H7Si14C14O3 in R-3 was studied in r2SCAN meta-GGA, where its bulk modulus B equals 71 GPa. CaLaNiTaO₆ in Pc, no. 7 was studied in r2SCAN+U, where its formation energy from the elements equals -3.11 eV/atom. Within r2SCAN+rVV10, the (010) surface of Li2CdGeS4 in Pmn21 (against: water) is found to have a semi-local DFT ionization potential (IP) of 6.26 eV and a semilocal electron affinity χ = E_vac − E_C of 3.43 eV. NaMgH3 in P63/mmc was studied in r2SCAN+rVV10, where its volume equals 12.4 Å³ per atom. Measurements on NaMgH3 (Pnma) find a volume of 11.39 Å³/atom (diffraction). Within r2SCAN meta-GGA, Cd₂TeS in Pna2₁, no. 33 is found to have a volume of 29.9 Å³ per atom. RbZn13 in Fm-3c was studied in r2SCAN meta-GGA, where its formation energy from the elements equals -0.08 eV/atom. CuNiF₆ in R3̄, no. 148 was studied in r2SCAN+U+rVV10, where its bulk modulus B equals 54 GPa. P replacing S in K₂PdSi₅S₁₂ in P4/nbm, no. 125 was studied in the study of a defect (r2SCAN, against HSE06's band edges, with one trapped carrier's self-interaction removed), where its E_f(defect) at E_F = (E_V + E_C)/2 for the most favorable chemical potentials equals 1.61 eV and its acceptor-related emission peak energy equals 1.65 eV. La₂ZnO₄ in P4₂/ncm, no. 138 was studied in r2SCAN+U, where its formation energy from the elements equals -3.13 eV/atom. Within r2SCAN meta-GGA, Co₃Pd in P6₃/mmc, no. 194 is found to have a volume of 11.9 Å³ per atom. TeO₂F₂ in P2₁/c, no. 14 was studied in HSE06 hybrid DFT, where its theoretical lowest direct bandgap equals 4.18 eV and its theoretical fundamental gap including spin–orbit effects equals 4.15 eV. Within r2SCAN meta-GGA, the (0001) facet of KIr₃O₆ in P6₃/m, no. 176 is found to have an adsorption energy of intact H₂ (r²SCAN) of -0.11 eV. Within r2SCAN meta-GGA, the (100) surface of RhSn2 in I4/mcm is found to have a vacuum work function of 4.40 eV. Within r2SCAN meta-GGA, the (0001) facet of Ni₂Te in P3̄m1, no. 164 (no spin) is found to have a vacuum work function of 4.22 eV. GeSi₇ in Pbam, no. 55 was studied in r2SCAN+rVV10, where its G-modulus equals 61 GPa and its modulus of elasticity in tension equals 150 GPa. Within r2SCAN meta-GGA, the (112) surface of Mn5SiB2 in I4/mcm is found to have an E_surf of 2.24 J/m².